Simulation summary

compound	symmetry	system	theory	remark	result	expt.
rock-salt GaTe	Fm-3m	+0.75% biaxial strain in the (001) plane	DFT-LDA	-	theoretical band gap 0.00 eV	unstrained GaTe (layered, C2/m): band gap = 1.8 eV (0 K)
Cu2 S4 Si1 Sn1	I-42m	in the Cu2CoSiS4 lattice	DFT (r2SCAN)	without LO-TO splitting	top optical phonon 577 cm⁻¹	-
Hf1 Pt3 S8	P-3m1	(0001) in-plane biaxial strain of +1.5%	rVV10	-	theoretical band gap 0.29 eV	-
La2Sr2S3OCl2	Pm	-	MACE-MPA-0 (machine-learned potential)	without LO-TO splitting	top optical phonon 415 cm⁻¹	-
Cu2FeSiS4	I-42m	-	rMS-RPBEl	not the ground state; doubtful: it includes the strain energy of another functional's geometry	energy of formation -0.35 eV per atom	-
Ge1 I1 O6 Sc1	P312	-	MS1	-	hole mass (harmonic mean over directions) 0.578 m_e	-
Ga1 Ge1 Sb2	R-3m	-	PET-OMat-S (machine-learned potential)	-	bulk modulus 65 GPa	-
Mo1 O4 Sn1	P213	(001) in-plane biaxial strain of +1.5%	DD-RSH-CAM	-	theoretical smallest direct gap 4.898 eV	-
Mg2Pb2SnS5	R3m	+2.4% uniaxial strain along [0001]	r²SCAN+rVV10+SOC	-	energy relative to the unstrained cell 3.249 meV/atom; uniaxial stress, positive in tension 1.991 GPa	-
Cu2 Sr1	Fd-3m	-	DFT (PBEsol)	without LO-TO splitting	top optical phonon 149 cm⁻¹	-
NiTa	P4/nmm	-	DFT (PBEsol)	-	density of states within about 0.2 eV of the Fermi level 0.531 states/eV per atom; mean Fermi velocity 4.259 10⁵ m/s; shear modulus (Hill average) 87.11 GPa; Young's modulus (Hill average) 232.1 GPa; elastic constant C11 299.0 GPa; elastic constant C12 205.1 GPa	-
Cd1 P2 Sb2 Zn1	P1	-	DFT (r2SCAN)	-	volume 24.9 Å³ per atom	-
chalcopyrite copper gallium diselenide	-	-	r²SCAN+D3(BJ)	-	volume 21.5 Å³ per atom	volume = 21.76 Å³/atom (293 K, diffraction)
Y2SbO2	I4/mmm	on the lattice of Y2BiO2	DFT (r2SCAN)	-	density of states within about 0.2 eV of the Fermi level 0.131 states/eV per atom	-
CaNi3B	P4mm	-	DFT (PBEsol)	-	density of states within about 0.2 eV of the Fermi level 0.495 states/eV per atom; shear modulus (Hill average) 51.82 GPa; Young's modulus (Hill average) 138.9 GPa; elastic constant C11 223.4 GPa; elastic constant C12 81.73 GPa; elastic constant C13 120.6 GPa	-
Al2 B1 Ga3 P6	Pmm2	-	GFN1-xTB (tight binding)	-	bulk modulus 80 GPa	-
C15 Cr2Zr	-	-	AM05	-	volume 14.6 Å³ per atom	volume = 15.65 Å³/atom (diffraction)
Be1 Cd4 Te5	I-4	-	PET-OMat-S (machine-learned potential)	-	shear modulus (Hill average) 16.54 GPa; Young's modulus (Hill average) 43.36 GPa; elastic constant C11 55.93 GPa; elastic constant C12 26.71 GPa; elastic constant C13 31.39 GPa; elastic constant C33 53.81 GPa	-
MgLaSc2Pt2	C2/m	-	DFT (PBEsol)	-	lattice constant a 8.133 Å; lattice constant b 4.712 Å; lattice constant c 6.645 Å; density 8.390 g/cm³; mean distance to the nearest neighbour 2.801 Å; mean distance from La to its 14 nearest neighbours 3.366 Å	-
Ni1 Pt1 Ru2	Cmmm	(100) in-plane biaxial strain of +2.4%	HSE03	-	density of states within about 0.2 eV of the Fermi level 1.059 states/eV per atom; mean Fermi velocity 4.652 10⁵ m/s; energy relative to the unstrained cell 21.26 meV/atom; mean in-plane stress, positive in tension 9.834 GPa	-
Si1 Sr1 Zn1	P63/mmc	-	optB86b-vdW	-	volume 23.6 Å³ per atom	-
As1 Ge1 Ru2 Sr1	I4mm	-	vdW-DF3-opt1	-	energy of formation -0.59 eV per atom	-
VTi3Si2Ge2	Pm	-	SevenNet-0 (machine-learned potential)	-	shear modulus (Hill average) 46.48 GPa; Young's modulus (Hill average) 124.5 GPa; Poisson's ratio (Hill average) 0.339; longitudinal speed of sound in a polycrystal 5.910 km/s; transverse speed of sound in a polycrystal 2.914 km/s; elastic Debye temperature 394.8 K	-
C4 Ge1 Si3 Zr2	I-4m2	-	DFT (r2SCAN)	-	energy of formation 0.03 eV per atom	-